Computed values

TiRhCoAl (P4mm, no. 99) | PBEsol | direction-averaged ρλ 14.77 10⁻¹⁶ Ω m² | (ρλ)_ab 11.41 10⁻¹⁶ Ω m² | ρλ product along [001] 35.79 10⁻¹⁶ Ω m² | Poisson's ratio (Voigt–Reuss–Hill average) 0.337 | longitudinal acoustic velocity (polycrystalline average) 6.298 km s⁻¹ | transverse elastic wave velocity in the polycrystal 3.123 km s⁻¹
TaNbCN (Pmm2, no. 25) | TPSS | electronic DOS in a window of about ±0.2 eV centered on the Fermi energy 0.549 states/eV per atom | mean Fermi velocity ⟨vF⟩ 3.610 10⁵ m/s
LaRu2Ge2 (I4/mmm) | PBEsol | calculated density 8.813 g/cm3 | nearest-neighbor distance averaged over all atoms 2.603 Å | a-axis lattice constant 4.270 Å | c 10.05 Å | average Ge-site bond length (4 nearest neighbors) 2.430 Å; vs experiment: a = 4.314, c = 10.129 Å (polycrystal, X-ray diffraction)
Tl3TaO4 (I-43m, no. 217) | LDA | directional harmonic mean hole mass ⟨1/mh*⟩⁻¹ 1.426 m0
ordered RbI0.25Br0.75 (Pm-3m, no. 221) | PBEsol | low-frequency dielectric constant 5.8
Sc2InN3 (I4/mmm, no. 139), [001] axis strained uniaxially by -1.2% | PBE | calculated band gap 0.55 eV
α-Hf, +4.5% shear, axes [1-100] and [11-20] | r²SCAN | softest optical mode frequency at q = 0 (negative if unstable) 86.14 cm-1
ZrNbC2 (P4/mmm, no. 123) | WC (remark: doubtful: it includes the strain energy of another functional's geometry) | enthalpy of mixing ΔH_mix from the Fm-3m end members ZrC and NbC 6.866 meV per atom